Simulation summary

We ran r²SCAN+rVV10 on NbSn2S2Se4 in P3m1 and found that its density of states within about 0.2 eV of the Fermi level is 0.544 states/eV per atom.
We ran DFT (r2SCAN) on hafnium titanium nickel antimonide (Hf2Ti4NiSb) in Pm, monoclinic and found that its density of states within about 0.2 eV of the Fermi level is 0.899 states/eV per atom.
When intermetallic Y2TiAu6 in P6/mmm, hexagonal is calculated with HISS (remark: doubtful), the density of states within about 0.2 eV of the Fermi level is 0.517 states/eV per atom.
When B19 AuTi in Pmma, orthorhombic is calculated with OFR2, the density of states within about 0.2 eV of the Fermi level is 0.716 states/eV per atom, the mean Fermi velocity is 3.518 10⁵ m/s, the spin polarisation near the Fermi level is 34.07 % and the largest spin moment on one atom is 0.749 μB. Experiment gives it an ordered moment of 0.15 μB (orthorhombic Pmma, for Ti, neutron diffraction).
We ran revTPSS on ordered Na0.5Li0.5RuO3 in C2, monoclinic and found that its density of states within about 0.2 eV of the Fermi level is 0.407 states/eV per atom.
When intermetallic MgZn5 in P-62m, hexagonal is calculated with DFT-PBEsol, the density of states within about 0.2 eV of the Fermi level is 0.292 states/eV per atom.
When Y2FeCo3 in R-3m is calculated with DFT (LDA), the density of states within about 0.2 eV of the Fermi level is 1.260 states/eV per atom, the spin polarisation near the Fermi level is -20.65 % and the largest spin moment on one atom is 1.958 μB.
We ran DFT (r2SCAN) on intermetallic MnIr2Al3 in P4/mmm, tetragonal (-3.6% biaxial strain in the (110) plane, other dimensions held) and found that its density of states within about 0.2 eV of the Fermi level is 0.299 states/eV per atom, its spin polarisation near the Fermi level is 16.45 % and its largest spin moment on one atom is 2.491 μB.
We ran AM05 on WC-type zirconium monotelluride (-1.5% uniaxial strain along [1-100]) and found that its density of states within about 0.2 eV of the Fermi level is 0.164 states/eV per atom and its mean Fermi velocity is 2.908 10⁵ m/s.
We ran DFT (LDA) on tantalum tungsten germanide (Ta2WGe2) in P4/mbm, tetragonal (-1.5% biaxial strain in the (001) plane) and found that its density of states within about 0.2 eV of the Fermi level is 0.519 states/eV per atom, its energy relative to the unstrained cell is 7.857 meV/atom and its mean in-plane stress, positive in tension is -5.507 GPa.
We ran vdW-DF on intermetallic CoPd in Pmma, orthorhombic (+1.5% biaxial strain in the (001) plane) and found that its density of states within about 0.2 eV of the Fermi level is 1.150 states/eV per atom, its mean Fermi velocity is 2.577 10⁵ m/s, its spin polarisation near the Fermi level is -78.75 % and its largest spin moment on one atom is 1.872 μB. Experimentally, unstrained CoPd (alloy, Fm-3m) has an ordered moment of 2 μB (for Co, neutron diffuse scattering).
When intermetallic Pt2NiCuAl6 in P3m1, trigonal is calculated with hybrid DFT (HSE06), the density of states within about 0.2 eV of the Fermi level is 0.163 states/eV per atom.
We ran r²SCAN-L on PdGeSe4 in P2/m, monoclinic (+2% biaxial strain in the (100) plane) and found that its density of states within about 0.2 eV of the Fermi level is 0.193 states/eV per atom.
When Sc5SiS4 in I4/m, tetragonal is calculated with hybrid DFT (HSE06), the density of states within about 0.2 eV of the Fermi level is 0.350 states/eV per atom.
When magnesium mercury selenide (MgHg2Se3) in P-3m1, trigonal is calculated with DFT (r2SCAN), the density of states within about 0.2 eV of the Fermi level is 0.389 states/eV per atom.
When alpha-molybdenum monoboride (at 6 GPa) is calculated with DFT (LDA), the density of states within about 0.2 eV of the Fermi level is 0.312 states/eV per atom.
When Sn4AgAuCuCo in Cm, monoclinic is calculated with hybrid DFT (HSE06), the density of states within about 0.2 eV of the Fermi level is 0.269 states/eV per atom, the spin polarisation near the Fermi level is -4.52 % and the largest spin moment on one atom is 1.422 μB.
We ran DFT-PBEsol on NbAg7 in Fm-3m (remark: doubtful: a missing or small moment may come from starting with too little spin, or none) and found that its density of states within about 0.2 eV of the Fermi level is 1.171 states/eV per atom.
When titanium molybdenum germanide (TiMo5Ge2) in P-4m2, tetragonal (at 8 GPa) is calculated with DFT-PBEsol, the density of states within about 0.2 eV of the Fermi level is 0.445 states/eV per atom.
When niobium molybdenum arsenide (Nb3MoAs6) in Cm, monoclinic (at 12 GPa) is calculated with DFT (r2SCAN), the density of states within about 0.2 eV of the Fermi level is 0.301 states/eV per atom.
When intermetallic IrRu8 in I4/mmm, tetragonal is calculated with hybrid DFT (HSE06), the density of states within about 0.2 eV of the Fermi level is 0.808 states/eV per atom.
When calcium gold antimonide (CaAuSb) in P63mc, hexagonal (+2.4% biaxial strain in the (10-10) plane) is calculated with DFT (LDA), the density of states within about 0.2 eV of the Fermi level is 0.084 states/eV per atom.
We ran DFT-PBEsol on AgTlO2 in R-3m (+2.4% biaxial strain in the (11-20) plane) and found that its density of states within about 0.2 eV of the Fermi level is 0.238 states/eV per atom, its mean Fermi velocity is 2.419 10⁵ m/s, its energy relative to the unstrained cell is 9.918 meV/atom and its mean in-plane stress, positive in tension is 4.240 GPa.
We ran r²SCAN+rVV10 on niobium selenide (Nb2Se) in P4/nmm, tetragonal (-1% biaxial strain in the (001) plane) and found that its density of states within about 0.2 eV of the Fermi level is 0.628 states/eV per atom.
We ran WC on lithium ytterbium gold phosphide (LiYbAu2P2) in P-3m1, trigonal and found that its density of states within about 0.2 eV of the Fermi level is 1.347 states/eV per atom.
When titanium diselenide in R-3m, rhombohedral (at 8 GPa) is calculated with r²SCAN+rVV10, the density of states within about 0.2 eV of the Fermi level is 0.293 states/eV per atom and the mean Fermi velocity is 4.896 10⁵ m/s.
We ran DFT-PBEsol on FeHfBC in P4/nmm, tetragonal (remark: not the ground state) and found that its density of states within about 0.2 eV of the Fermi level is 0.327 states/eV per atom, its spin polarisation near the Fermi level is -41.23 %, its largest spin moment on one atom is 1.375 μB, its magnetocrystalline anisotropy (positive for an easy axis) is 0.046 meV/atom, its magnetocrystalline anisotropy per volume (positive for an easy axis) is 0.722 MJ/m³ and its orbital moment of the most magnetic element is 0.045 μB.
When ordered Cd0.25Hg0.5Zn0.25Te in R3m, rhombohedral is calculated with optPBE-vdW, the density of states within about 0.2 eV of the Fermi level is 0.510 states/eV per atom.
We ran DFT-PBEsol on ordered Sr0.25Ca0.75Ag in P3m1, trigonal and found that its density of states within about 0.2 eV of the Fermi level is 0.582 states/eV per atom.
When intermetallic WNb2 in P-1, triclinic is calculated with DFT (LDA), the density of states within about 0.2 eV of the Fermi level is 0.961 states/eV per atom.
When Al2GaPdIr2Zr3 in Amm2, orthorhombic (on the lattice of Ti3Ir2PdGaAl2) is calculated with DFT (LDA), the density of states within about 0.2 eV of the Fermi level is 0.465 states/eV per atom.
When yttrium nitride (Y3N2) in R-3m, rhombohedral is calculated with r²SCAN+rVV10, the density of states within about 0.2 eV of the Fermi level is 0.574 states/eV per atom.